Calculated properties

formula; space group; system; functional; remark; result; measured
TaVGe; P-62m; Cr substituting for vanadium, 1/9 substitution; GGA-PBEsol; -; "density of electronic states g(E) within roughly 0.4 eV on either side of the Fermi level 0.800 states/eV per atom; spin polarisation in the vicinity of the Fermi level -16.17 %; total spin moment per cell 7.603 μ_B; max. atomic spin moment ms 1.161 μ_B"; -
MgHgZn2Te4; P3m1; -; GGA-PBEsol; -; "theoretical largest spacing between adjacent energy levels near the Fermi level 0.456 eV; theoretical gap between the highest occupied and lowest unoccupied levels 0.456 eV"; -
BaCa2Au2; I4/mmm; Ga substituting for Au, 1 in 10; r²SCAN; -; density of electronic states g(E) within roughly 0.4 eV on either side of the Fermi level 0.760 states/eV per atom; -
MgCoGe; P4/nmm; -; HSE06; doubtful: it includes the strain energy of another functional's geometry; ΔHf -0.13 eV per atom; -
Zr2TiSe3Te3; P3m1; P substituting for Se (site 3 of 3), 1 in 12; HISS; doubtful: the average over energy may be far from the value at the Fermi level itself, and can even change the other way; density of electronic states g(E) within roughly 0.4 eV on either side of the Fermi level 0.128 states/eV per atom; -
LaYAuZn; F-43m; -; HSE06; -; density of electronic states g(E) within roughly 0.4 eV on either side of the Fermi level 0.644 states/eV per atom; -
La2Sb; Pnma; (110) surface, t_film = 8.1 Å; LDA; doubtful: it includes the strain energy of another functional's geometry; γ_surf 0.90 J m-2; -
ZrCuAl; P-6m2; -; r²SCAN; -; density of electronic states g(E) within roughly 0.4 eV on either side of the Fermi level 0.541 states/eV per atom; -
Mg3Cd3S4Te2; Cm; neutral S vacancy (site 3 of 4), 36-atom cell; HSE06; -; "theoretical largest spacing between adjacent energy levels near the Fermi level 1.723 eV; theoretical gap between the highest occupied and lowest unoccupied levels 1.723 eV"; -
ZrTiSi; P31m; neutral Si-site vacancy (next to 6 Ti and 3 Zr), 27-atom host supercell; GGA-PBEsol; -; density of electronic states g(E) within roughly 0.4 eV on either side of the Fermi level 0.947 states/eV per atom; -
MgInSnBi; P4mm; (110) surface, 12.2 Å film; GGA-PBEsol; -; γ_surf 0.46 J m-2; -
RbNaMgO2; C2/c; -; r²SCAN; -; electron band mass 0.37 m_0; -
ZrS2Br2; P-1; 2D slab, layer number N = 1; r²SCAN+D3(BJ)-ATM; -; theoretical band-gap energy 1.89 eV; -
InAl3PAs3; Pm; neutral As-site vacancy (site 1 of 6), 32-atom host supercell; GGA-PBEsol; doubtful; "total spin moment per cell 0.184 μ_B; max. atomic spin moment ms 0.020 μ_B"; -
IrNiCu2; P4mm; (110) surface, t_film = 3.7 Å; PBEsol+SOC; -; magnetization M 0.26 Bohr magnetons per atom; -
TaNi2Al3; P4/mmm; (110) surface, t_film = 8.1 Å; r²SCAN; -; E_vac − EF 4.57 eV; -
Pb3SnSeTe3; Pmm2; neutral Te-on-Sn antisite, 32 atoms per supercell, pure elements as reference; LDA; doubtful; defect formation enthalpy ΔHf 1.21 eV; -
Ta2Ti3WRu6; Immm; -; r²SCAN+rVV10+SOC; -; density of electronic states g(E) within roughly 0.4 eV on either side of the Fermi level 0.637 states/eV per atom; -
Sr2Ir3PtGa4; P-4m2; neutral Pt-on-Ga antisite (site 1 of 3), 30-atom host supercell; r²SCAN; -; density of electronic states g(E) within roughly 0.4 eV on either side of the Fermi level 0.380 states/eV per atom; -
LaSb2; P21/c; (010) surface, t_film = 3.6 Å; MACE-MPA-0 (machine-learned potential); -; γ_surf 0.57 J m-2; -
GdSF; P4/nmm; neutral Gd-site vacancy, 24-atom host supercell; GGA-PBEsol; doubtful; theoretical largest spacing between adjacent energy levels near the Fermi level 0.975 eV; undoped GdSF (P4/nmm): band gap = 2.53 eV (optical absorption edge)
AuAgSb; F-43m; (110) surface, t_film = 13.6 Å; r²SCAN+SOC; -; E_vac − EF 4.81 eV; -
Ta2NbRu3GeSi2; Amm2; -; r²SCAN; -; cell volume per atom 14.9 Å^3/atom; -
Sc4AsSb2Bi; P2/m; neutral Sb-site vacancy (site 2 of 2), 32-atom host supercell; r²SCAN+SOC; -; density of electronic states g(E) within roughly 0.4 eV on either side of the Fermi level 0.254 states/eV per atom; -
Pt8Ag; P-31m; (0001) surface, t_film = 6.8 Å; r²SCAN; -; "mean nearest-neighbour distance 2.784 Å; slab thickness between the outermost nuclei 4.564 Å; min. internuclear distance 2.780 Å"; -
PtTeSe4; -; Li substituting for Pt in a sheet, doped with 12.5% lithium; HSE06; -; "theoretical largest spacing between adjacent energy levels near the Fermi level 0.899 eV; theoretical gap between the highest occupied and lowest unoccupied levels 0.000 eV"; -
Ga3AlP4; P-1; -; HSE06; -; "theoretical largest spacing between adjacent energy levels near the Fermi level 1.318 eV; theoretical gap between the highest occupied and lowest unoccupied levels 1.318 eV"; -
Mg4Au5Al; P4/mmm; (110) surface, 9.2 Å film; HSE06; -; density of electronic states g(E) within roughly 0.2 eV on either side of the Fermi level 0.279 states/eV per atom; -
BeCN2; -; (100)-oriented film, ~9 Å thick, indexed on the ordered crystal's axes, outermost C replaced by Ge; HSE06; -; conduction band minimum below the vacuum level 3.91 eV; -
Mg2CdHgSe4; P3m1; (11-20) surface, 6.4 Å film; GGA-PBEsol; -; conduction band minimum below the vacuum level 3.96 eV; -
Cd2Sn2P3As; C2; -; r²SCAN; -; electron band mass 0.05 m_0; -
K2CdPbO4; P2/m; neutral K-site vacancy (site 1 of 2), 32 atoms per supercell, pure elements as reference; SevenNet-0 (machine-learned potential); -; defect formation enthalpy ΔHf 2.54 eV; -